Calculated properties

Formula; Space group; Case; Method; Remark; Volume [Å3/atom]; experiment
K4SSe3; P3m1, no. 156; -; MACE-MPA-0 (machine-learned potential); -; 34.9; -
CaCd2LaSi2; Imm2, no. 44; -; MACE-MPA-0 (machine-learned potential); -; 24.1; -
AgGaO8Te2; C2/m, no. 12; -; r2SCAN; -; 14.2; -
distrontium cuprate; Immm, no. 71; +1% uniaxial strain along [001]; r2SCAN; -; 14.5; unstrained Sr2CuO3 (Immm): volume = 14.54 Å³/atom (diffraction)
AgLiNaSb; P63mc, no. 186; -; vdW-DF3-opt1; -; 21.5; -
CsGaAsH; P3m1; -; r²SCAN+D4; -; 24.3; -
Au5Pd3Pt4; Cm, no. 8; -; r2SCAN; -; 16.0; -
MgO6Sn2W; R3, no. 146; -; PET-OMat-S (machine-learned potential); doubtful; 13.6; -